First-principles data

## ScGe2SbS5 (No. 156), two-dimensional crystal, 1 layer
MS2 results
remark: doubtful
E_vac − E_CBM: 5.7 eV

## WGeSi (No. 107), In substitutional on Si (In_Si), 1 in 9
PBEsol results
electronic density of states near the Fermi level (within about 0.4 eV): 0.227 states/eV per atom

## InGa3Se4 (P3m1), neutral Se vacancy (site 2 of 4), 32-atom cell
HSE06@PBE results
theoretical HOMO-LUMO gap: 0.614 eV

## W4Se7Te (Pm), neutral Se vacancy (site 4 of 7), 24-atom cell, from the pure elements
PBE+D3(BJ) results
energy of formation: 3.3 eV

## HfO2, (001)-cut slab, about 10 Å thick
LDA results
IP: 7.6 eV

## (100) Hf3ZrO8 surface (No. 65), 6.8 Å film
PBEsol results
IP: 7.5 eV

## TaC (No. 156), neutral Ta vacancy (V_Ta) (site 1 of 5), 30-atom cell, C-rich
LAK results
remark: doubtful: it includes the strain energy of another functional's geometry
energy of formation: 3.3 eV

## InP (No. 119), Zn substitutional on In (Zn_In), under +2% of biaxial strain in the (001) plane, 1 in 16
PBEsol results
remark: doubtful
ΔE_sub: 0.6 eV

## Al5P4As (No. 82), neutral antisite Al on the As sublattice (Al_As), 40-atom cell
HSE06@PBE results
remark: doubtful
theoretical largest energy gap near the Fermi level: 0.684 eV

## In2AlPAs2 (Cm), neutral P vacancy, 30-atom cell, from the pure elements
PBEsol results
remark: doubtful
energy of formation: 2.9 eV

## (11-20) Mg2AsCl surface (No. 160), 6.5 Å film
HSE06 results
E_vac − E_CBM: 3.7 eV

## Sn3GeO4, sheet
LDA results
remark: doubtful
E_vac − E_CBM: 3.4 eV

## PtCs2Cl3F3 (No. 42)
LDA results
heat of formation: -1.9 eV per atom

## GaInN2 (No. 156), neutral antisite In on the Ga sublattice (In_Ga), 36-atom cell
HSE06@PBE results
theoretical largest energy gap near the Fermi level: 1.346 eV
theoretical HOMO-LUMO gap: 1.346 eV
measured: In0.5Ga0.5N (alloy, wurtzite, P63mc): band gap = 1.75 eV (film, 295 K, optical absorption)

## sphalerite-type CdTe, neutral Te vacancy (V_Te), 32-atom cell, Cd-rich
PET-OMat-S (machine-learned potential) results
energy of formation: 1.8 eV

## Ge5Si7 (No. 156), neutral antisite Ge on the Si sublattice (Ge_Si) (site 2 of 7), 36-atom cell, Ge-rich
PBEsol results
energy of formation: 0.1 eV

## WTe2, two-dimensional crystal
PBE results
E_vac − E_CBM: 3.6 eV

## 2H-CdI2, two-dimensional crystal, 4 layers
LDA results
E_vac − E_CBM: 4.0 eV

## NbYO4 (No. 4)
PBEsol results
separation of the closest pair of atoms: 1.923 Å

## (010) HfZnNa2O4 surface (No. 12), 7.8 Å film
LDA results
E_vac − E_CBM: 2.9 eV

## (11-20) YLaO3 surface (No. 164), 5.6 Å film
PBE results
remark: doubtful: the cell's symmetry or starting geometry may have kept it from a lower structure
IP: 3.7 eV

## Au2Sr (No. 191)
SevenNet-l3i5 (machine-learned potential) results
average volume per atom: 26 Å3/atom
measured: Au2Sr (Imma): volume = 24.15 Å³/atom (diffraction)

## GaAs (No. 194)
PBE results
electronic density of states near the Fermi level (within about 0.4 eV): 0.466 states/eV per atom

## (11-20) Sn2GeSi surface (No. 160), 8.5 Å film, hydrogen-capped
AM05 results
IP: 4.3 eV

## TiHf4Se10 (No. 12)
r²SCAN+D3(BJ) results
average volume per atom: 24 Å3/atom

## Sn5CdO6 (No. 25), F substitutional on O (F_O) (site 1 of 4), 1 in 12
rVV10 results
electronic density of states near the Fermi level (within about 0.4 eV): 0.120 states/eV per atom

## (010) VTaCdO6 surface (No. 8), 3.7 Å film
PBE results
IP: 7.5 eV

## Sn3Se2S4 (P-1), sheet, 2 layers
LDA results
E_vac − E_CBM: 5.4 eV

## Ta5ZrC6 (No. 164), neutral C vacancy (V_C) (site 1 of 3), 48-atom cell, from the pure elements
r²SCAN+D3(BJ) results
energy of formation: 0.9 eV

## (001) CuBa2O3 surface (No. 71), 6.5 Å film
PBEsol+U results
remark: doubtful: it includes the strain energy of another functional's geometry
surface formation energy: 0.5 J/m^2

## KF (Fm-3m)
PBEsol results
average volume per atom: 19 Å3/atom
measured: volume = 19.11 Å³/atom (diffraction)

## delta′-Ti2N
PBE results
lattice constant a: 4.151 Å
unit-cell parameter c: 8.876 Å
crystal density: 4.766 g/cm^3
⟨dNN⟩: 2.054 Å
separation of the closest pair of atoms: 2.054 Å
measured: a = 4.14, c = 8.805 Å (δ', 298 K, nominal composition, outside single-phase range); Ti2N (P42/mnm): density = 4.91 g/cm³ (X-ray density)